DFT results

crystal; space group; case; observed; functional; remark; calculated band gap [eV]
rhombohedral HfSiC2; R3m; -; -; TPSS; -; 1.2
high tridymite (SiO2); -; -; SiO2 (phase not stated): band gap 9.1 eV (298 K); HSE06@PBE; -; 7.1
orthorhombic SnGeSe2; Pmn2_1; biaxial ε∥ = +0.8%, (010) plane; -; rev-vdW-DF2; -; 0.5
monoclinic ZrCl4; P2/c; -; -; PBE+D3(BJ); -; 3.6
HfZr2GeO8; Amm2; -; -; hybrid DFT (HSE06); -; 4.2
MgMnSeTe; Pm; -; -; DFT-PBEsol; doubtful: the gap is so narrow that the bands may be crossed or inverted; 0.0
NaLaS2; R-3m; on the lattice of NaLuS2; -; revPBE; -; 1.9
InGaN2; Cm; +1% uniaxial strain along [001]; In0.5Ga0.5N (alloy, wurtzite, P63mc): band gap 1.75 eV (film, 295 K, optical absorption); HSE06@PBE; -; 1.5